Computed values

Compound & Space group & Case & Functional & Remark & Result & observed \\
\hline
Mn$_{4}$RbAsSe$_{3}$ & Amm2 & transition: Néel & r2SCAN linear response, Monte Carlo & - & T_N (linear response) 459 K & - \\
WCl$_{3}$ & P6$_{3}$/mcm & - & r2SCAN+U & - & crystal density 4.35 g/cm³ & - \\
InAuY$_{2}$ & P4/mmm & - & PBE & - & crystal density 8.07 g/cm³; cohesive energy per atom 4.13 eV per atom; density of states at the Fermi level 0.65 per eV per atom & - \\
BaTb2NiO5 & Immm & - & r2SCAN+rVV10 & - & bulk modulus B$_{0}$ 152 GPa & - \\
KLaTcO4 & Cmcm & - & r2SCAN & - & V/N 14.0 Å3/atom & - \\
MnCs$_{2}$Cl$_{5}$ & P4/mmm & transition: Néel & r2SCAN+U+rVV10 fit to orders, Monte Carlo & - & T_N from exchange constants fitted to spin-configuration energies 57 K & - \\
ThScS$_{3}$ & Cmcm & - & r2SCAN & - & V/N 21.5 Å3/atom & - \\
FeLaSr$_{3}$LiO$_{8}$ & Amm2 & - & r2SCAN+U & - & heat of formation -2.59 eV per atom & - \\
CsLuMnTe3 & Cmcm & - & r2SCAN & - & crystal density 5.66 g/cm³; signed distance to the hull of all other phases (positive above) -12 meV per atom; cohesive energy per atom 3.80 eV per atom & - \\
KEuGe2O6 & P4/mmm & - & r2SCAN & the magnetic order is undecided & highest magnetic moment on any atom 6.07 μ_B; magnetic polarization J 0.65 T; energy gain of the FM state over the most stable alternative spin configuration 0.0 meV per magnetic atom & - \\
LiBaF3 & Pm-3m & - & DD-r2SCANH with spin-orbit coupling & - & calculated electronic band gap 11.47 eV & optical gap 10.08 eV (single crystal, VUV absorption edge) \\
Ga$_{6}$Fe$_{6}$Nb & P6/mmm & - & r2SCAN & - & V/N 13.7 Å3/atom & - \\
DyLiSe$_{2}$ & R$\bar{3}$m & - & r2SCAN & 4f levels left out & calculated electronic band gap 1.98 eV & - \\
Ga$_{3}$Cu$_{2}$Ni$_{8}$Mn$_{3}$ & P4/mmm & - & r2SCAN & - & heat of formation -0.29 eV per atom & - \\
Cs3Mo2Br9 & R3m & - & r2SCAN+rVV10 & - & highest magnetic moment on any atom 2.12 μ_B; magnetic polarization J 0.15 T & - \\
CdY$_{2}$Ag$_{2}$Te$_{5}$ & R3m & - & PBE & - & V/N 33.0 Å3/atom & - \\